With r2SCANh, we obtain for LiBi3O6 (P21/c) (remark: without LO-TO splitting) a maximum zone-center phonon frequency (no LO-TO splitting) of 584 1/cm. Calculations on ordered Mg0.25Hg0.75Te (P-43m) with r2SCAN+rVV10 (remark: without LO-TO splitting) yield a maximum zone-center phonon frequency (no LO-TO splitting) of 250 1/cm. With hybrid DFT (HSE06), we obtain for Sr2La2O5 (Cmcm) (remark: without LO-TO splitting) a maximum zone-center phonon frequency (no LO-TO splitting) of 518 1/cm. With r2SCAN+D4, we obtain for tetradymite (Bi2Te2S) (R-3m) (remark: without LO-TO splitting) a maximum zone-center phonon frequency (no LO-TO splitting) of 204 1/cm. With r2SCANh, we obtain for Pb2ZrTiO6 (I4mm) (remark: without LO-TO splitting) a maximum zone-center phonon frequency (no LO-TO splitting) of 824 1/cm. With DFT (r2SCAN), we obtain for HfSnO4 (P2/c) (remark: without LO-TO splitting) a maximum zone-center phonon frequency (no LO-TO splitting) of 761 1/cm. With r2SCAN+rVV10, we obtain for BiSbTe3 (R3m) (remark: without LO-TO splitting) a maximum zone-center phonon frequency (no LO-TO splitting) of 164 1/cm. When BiSbTe3 (alloy, R-3m) is measured, the highest zone-centre phonon is 155.5 cm⁻¹ (Raman). With HSE06+D3, we obtain for Ga2SiTe (I-42d) (remark: without LO-TO splitting) a maximum zone-center phonon frequency (no LO-TO splitting) of 428 1/cm. With r2SCAN+rVV10, we obtain for Ti2SnO6 (P42/mnm) (remark: without LO-TO splitting) a maximum zone-center phonon frequency (no LO-TO splitting) of 801 1/cm. With r2SCAN0, we obtain for Sr2Ge3O8 (C2/m) (remark: without LO-TO splitting) a maximum zone-center phonon frequency (no LO-TO splitting) of 750 1/cm. Calculations on Ga2Te3 (Cc) with HSEsol (remark: without LO-TO splitting) yield a maximum zone-center phonon frequency (no LO-TO splitting) of 241 1/cm. Calculations on Lu2MoO6 (C2/c) with r2SCANh (remark: without LO-TO splitting) yield a maximum zone-center phonon frequency (no LO-TO splitting) of 898 1/cm. Calculations on β-dimagnesium diphosphate (C2/m) with hybrid DFT (HSE06) (remark: without LO-TO splitting) yield a maximum zone-center phonon frequency (no LO-TO splitting) of 1157 1/cm. With DFT (r2SCAN), we obtain for Na3InO3 (P-1) (remark: without LO-TO splitting) a maximum zone-center phonon frequency (no LO-TO splitting) of 593 1/cm. Calculations on Bi4ZnO9 (P2/c) with DFT (r2SCAN) (remark: without LO-TO splitting) yield a maximum zone-center phonon frequency (no LO-TO splitting) of 629 1/cm. Calculations on perovskite calcium hafnium oxide with hybrid DFT (HSE06) (remark: without LO-TO splitting) yield a maximum zone-center phonon frequency (no LO-TO splitting) of 798 1/cm. Calculations on titanium(IV) oxide(B) (C2/m) with r2SCANh (remark: without LO-TO splitting) yield a maximum zone-center phonon frequency (no LO-TO splitting) of 866 1/cm. When TiO2 (C2/m) is measured, the highest zone-centre phonon is 857 cm⁻¹ (nanostructure, Raman spectroscopy). Calculations on Ba2InNbO6 (Fm-3m) with r2SCANh (remark: without LO-TO splitting) yield a maximum zone-center phonon frequency (no LO-TO splitting) of 813 1/cm. Calculations on lead(II) metasilicate (P2/c) with r2SCAN0 (remark: without LO-TO splitting) yield a maximum zone-center phonon frequency (no LO-TO splitting) of 1150 1/cm. Calculations on β-lithium metastannate with r2SCANh (remark: without LO-TO splitting) yield a maximum zone-center phonon frequency (no LO-TO splitting) of 658 1/cm. Calculations on ordered Mg0.5Hg0.5Te (R3m) with HSEsol (remark: without LO-TO splitting) yield a maximum zone-center phonon frequency (no LO-TO splitting) of 249 1/cm. Calculations on CuNiMnO4 (Imma) with r2SCAN+U (remark: without LO-TO splitting) yield a maximum zone-center phonon frequency (no LO-TO splitting) of 670 1/cm. With B3LYP, we obtain for Zn2HfO4 (P4122) (remark: without LO-TO splitting) a maximum zone-center phonon frequency (no LO-TO splitting) of 678 1/cm. Calculations on ordered ZnSe0.2S0.8 (I-4m2) with r2SCANh (remark: without LO-TO splitting) yield a maximum zone-center phonon frequency (no LO-TO splitting) of 337 1/cm.